HSE12s predicts that PbTi3 in P63/mmc has a V/N of 18 Å³ per atom. G0W0+BSE predicts that GaAl2N3 in Immm (+0.75% biaxial strain in the (010) plane) has an index of refraction n at a wavelength of 589 nm accounting for electron-hole attraction of 2.380. Experimentally, GaAl2N3 (alloy, P63mc) has a refractive index of 2.176 (film, in the basal plane, prism coupling at 632.8 nm).